pyrite-type nickel diphosphide / DFT (PBEsol) / heat of formation: -0.5 eV per atom [observed: NiP2 (C2/c): formation enthalpy = -129 kJ/mol (powder, thermochemical tables)]
SSiTe (P21/c) / HSE06+D3(BJ) / heat of formation: -0.4 eV per atom
MoS2Se6TiW2 (Pmm2) / r2SCAN+D3(BJ) / heat of formation: -0.8 eV per atom
Al2Co2GeSi (Imma) / r2SCAN+rVV10 / heat of formation: -0.3 eV per atom
Fe2NiRu5 (I4/mmm) / DFT (PBEsol) / heat of formation: 0.1 eV per atom
Ag2CdLa (R-3m) / HSE06 hybrid DFT / heat of formation: -0.3 eV per atom
KLiS (P-6m2) / RPA@r2SCAN (remark: doubtful: it includes the strain energy of another functional's geometry) / heat of formation: -1.4 eV per atom
TaNb3B3C (Cm) / DFT (PBEsol) / heat of formation: -0.6 eV per atom
GaAl2As2Sb (P3m1) / PET-MAD-S 1.6 (machine-learned potential) / heat of formation: -0.4 eV per atom
Sn2Te6Zr (P-31m) / r2SCAN+rVV10 (remark: doubtful: it relaxed to a cell whose proportions differ from the given one's by over 8%) / heat of formation: -0.4 eV per atom
paratellurite (tellurium(IV) oxide) / r2SCAN+D3(BJ)-ATM (remark: doubtful: it includes the strain energy of another functional's geometry) / heat of formation: -1.1 eV per atom [observed: formation enthalpy = -322.6 kJ/mol, or -1.115 eV/atom (298 K)]
Al3AsGa5N7 (P3m1) / r2SCAN meta-GGA / heat of formation: -0.7 eV per atom